DFT results

We ran r2SCAN meta-GGA on TaVSe5 (space group I4mm) and found that its DOS near E_F (about ±0.2 eV) is 0.638 states/eV per atom.
We ran HSE06 hybrid DFT on hexagonal tungsten disilicide (space group P6₂22, No. 180) (-3% biaxial strain in the (0001) plane) and found that its calculated lowest direct bandgap is 1.149 eV.
We ran DFT (PBEsol) on Bi2Al4O9 (space group Pbam) (+2% biaxial strain in the (001) plane) and found that its CBM effective mass is 0.57 m_0.
When ordered Sn₀.₂Si₀.₈C (space group P3m1, No. 156) (-3% uniaxial strain along [1-100], other dimensions held) is calculated with optB88-vdW, the hole effective mass (harmonic mean over directions) is 0.602 m_0.
We ran DFT (PBE) on FeCoB (space group Amm2, No. 38) (-1.5% uniaxial strain along [100]) and found that its DOS near E_F (about ±0.4 eV) is 0.884 states/eV per atom, its spin polarisation of the electronic states near the Fermi level is -35.76 %, its highest spin moment of any atom is 2.093 Bohr magnetons, its strain energy per atom is 1.825 meV/atom and its longitudinal stress in uniaxial tension (+) or compression (−) is -4.453 GPa.
When zinc telluride (ZnTe) (space group P6₃mc, No. 186) (started as P63mc (form 1)) is calculated with Stillinger-Weber (force field), the cell volume per atom is 28.4 Å3/atom. In the lab, ZnTe (F-43m) shows a volume of 28.22 Å³/atom (diffraction).
We ran MACE-MPA-0 (machine-learned potential) on PdPtGe₂ (space group P4mm, No. 99) and found that its Hill-averaged shear modulus G_H is 35.79 GPa, its Young's modulus (Voigt–Reuss–Hill average) is 98.15 GPa and its VRH Poisson's ratio is 0.371.
We ran DFT (PBE) on titanium dioxide-II (remark: doubtful) and found that its CBM effective mass is 2.02 m_0. Measurements on TiO2 (anatase, I41/amd) find an electron mass of 1 m_e (smallest effective mass, slightly oxygen-deficient).
When SrMg (space group Pm3̄m, No. 221) is calculated with PBEsol+D3(BJ) (remark: without LO-TO splitting), the highest Γ-point phonon frequency is 185 cm^-1.
We ran DFT (PBEsol) on cubic BaZrO3 (space group Pm-3m) (started as Pm-3m) and found that its VRH Poisson's ratio is 0.247, its polycrystalline longitudinal sound velocity is 6.875 km/s, its polycrystalline shear wave velocity is 3.983 km/s and its Θ_D (elastic) is 537.0 K. In the lab, it shows a Poisson's ratio of 0.237 (polycrystal, 96% dense, 298 K) and a Debye temperature of 544 K (from elastic constants, ultrasonic pulse echo).
We ran r2SCAN meta-GGA on ordered Pb₄CdS₂.₅Te₂.₅ (space group Cm, No. 8) (+1% uniaxial strain along [100]) and found that its CBM effective mass is 0.29 m_0.
When HfGeSi₂O₈ (space group Immm, No. 71) is calculated with MACE-MPA-0 (machine-learned potential), the Hill-averaged shear modulus G_H is 140.3 GPa, the Young's modulus (Voigt–Reuss–Hill average) is 351.5 GPa, the VRH Poisson's ratio is 0.253, the polycrystalline longitudinal sound velocity is 8.197 km/s, the polycrystalline shear wave velocity is 4.715 km/s and the Θ_D (elastic) is 734.9 K.
We ran DFT (PBE) on sodium yttrium sulfide (NaYS₂) (space group R3̄m, No. 166) (remark: without LO-TO splitting) and found that its highest Γ-point phonon frequency is 268 cm^-1. Experimentally, NaYS2 (R-3m) has a highest zone-centre phonon of 279 cm⁻¹ (powder, Raman).
When ordered Ba₀.₅Sr₀.₅ZrO₃ (space group Fm3̄m, No. 225) (-2.4% biaxial strain in the (001) plane) is calculated with DFT-LDA, the CBM effective mass is 0.46 m_0.
We ran GFN1-xTB (tight binding) on ordered Sn₀.₇₅Si₀.₂₅ (space group P3m1, No. 156) (remark: without LO-TO splitting) and found that its highest Γ-point phonon frequency is 336 cm^-1.
We ran EAM (force field) on Ta₄Co₇Cu (space group C2/m, No. 12) and found that its min. optical phonon freq. at Γ (imag. as negative) is 60.68 cm^-1.
When RhCo₁₁ (space group Pmm2, No. 25) (at 10 GPa) is calculated with PET-OMat-S (machine-learned potential), the cell volume per atom is 10.1 Å3/atom.
When ordered Na₀.₅Li₀.₅Ta₀.₅Nb₀.₅O₃ (space group R3, No. 146) is calculated with DFT (PBE), the a is 5.389 Å, the c-axis lattice parameter is 13.94 Å, the ρ is 5.682 g/cm³, the avg. NN distance r_NN is 1.983 Å, the shortest Ta–neighbor distance in the first coordination shell is 1.916 Å and the longest Ta–neighbour distance in the first coordination sphere is 2.111 Å.
When Ni₃Al₄ (space group C2/m, No. 12) (+0.75% shear strain between [001] and [010]) is calculated with DFT (PBEsol), the DOS near E_F (about ±0.2 eV) is 0.492 states/eV per atom, the strain energy per atom is 0.115 meV/atom and the τ is 0.351 GPa.
We ran HSE06@PBE on lead selenide (PbSe) (space group Cmcm, No. 63) and found that its calculated band gap is 1.13 eV. Experimentally, PbSe (phase not stated) has a band gap of 0.27 eV (300 K, at L point).
We ran PET-OMat-S (machine-learned potential) on Ba₂TiSnO₆ (space group P4/mmm, No. 123) (-2% biaxial strain in the (110) plane) and found that its cell volume per atom is 13.5 Å3/atom.
When AlBAs2 (space group Cm) is calculated with DFT (PBE), the ρ is 4.185 g/cm³, the avg. NN distance r_NN is 2.175 Å, the a is 13.83 Å, the lattice constant b is 3.600 Å, the c-axis lattice parameter is 6.488 Å and the lattice parameter β (conventional cell) is 112.8 °.
When TiPtS₂Se₂ (space group P2/m, No. 10) is calculated with rev-vdW-DF2, the cell volume per atom is 20.8 Å3/atom.
When Gd₁₀CoSn₃ (space group P6₃/mmc, No. 194) is calculated with PBE+U, the highest spin moment of any atom is 7.020 Bohr magnetons.